Compound & Symmetry & Method & Volume [Å³ per atom] & expt. \\
\hline
Cr$_2$O$_3$ & R$\bar{3}$c & r2SCAN+U & 9.7 & volume = 9.64 Å³/atom (298 K, diffraction) \\
PrMnSiH & P4/nmm & DFT (r2SCAN) & 16.6 & - \\
LaBr & R$\bar{3}$m & DFT (r2SCAN) & 37.7 & - \\
Ni$_5$MnSb$_2$ & P4/nmm & DFT (PBE) & 13.9 & - \\
Ni2In-type CoMnSi & - & DFT (r2SCAN) & 11.6 & CoMnSi (Pnma): volume = 12.34 Å³/atom (diffraction) \\
Co$_5$Fe$_4$Mn & P4/m & DFT (r2SCAN) & 11.5 & - \\
MoCrK$_6$O$_7$F$_4$ & P3m1 & DFT (r2SCAN) & 17.6 & - \\
AlOF & P4/mmm & DFT (r2SCAN) & 8.8 & - \\
K2NiF4-type MnSr$_2$O$_4$ & - & DFT (r2SCAN) & 12.8 & volume = 12.80 Å³/atom (diffraction) \\
Mn$_2$La$_2$Si$_2$O & P4$_2$/nmc & DFT (r2SCAN) & 20.0 & - \\
rock-salt LiCl & Fm-3m & DFT (r2SCAN) & 16.7 & volume = 17.00 Å³/atom (diffraction) \\
LaMnSiF & R-3m & DFT (r2SCAN) & 20.0 & - \\